Calculated properties

Calculations on Pt2PdSi in P21/m with PET-OMat-S (machine-learned potential) yield a formation energy of -0.42 eV per atom.
Calculations on TiSiC2 in P63mc (biaxial ε_∥ = -2%, (0001) plane) with WC yield a computed smallest direct gap of 0.732 eV.
Measurements on Si0.5Ge0.5 (diamond-type random alloy, Fd-3m) find a highest zone-centre phonon of 490 cm⁻¹ (film, 300 K, Raman scattering). Calculations on zinc-blende SiGe (P = 6 GPa) with PBE (remark: without LO-TO splitting) yield a highest zone-center phonon frequency of 425 cm⁻¹.
With optB88-vdW, we obtain for PbGeBr2I2 in R-3m a mean electron effective mass of 0.45 electron masses.
Calculations on SrCaTa2O6 in P4/mmm with SevenNet-0 (machine-learned potential) yield a bulk modulus of 180 GPa.
With PBEsol, we obtain for CuPt-ordered Ga2AsSb in R3m (uniaxial strain ∥ [0001]: -0.5%) a mean transverse strain of 0.106 %.
With PET-MAD-S 1.6 (machine-learned potential), we obtain for Zr4CN3 in Pm-3m (+2.4% biaxial strain in (001), no Poisson relaxation) an energy relative to the unstrained cell of 23.11 meV/atom and a mean in-plane stress, positive in tension of 11.93 GPa.
Calculations on KLaMg2O4 in P4/mmm (biaxial ε_∥ = +3%, (001) plane) with PET-OMat-S (machine-learned potential) yield an energy relative to the unstrained cell of 23.07 meV/atom and a mean in-plane stress, positive in tension of 7.758 GPa.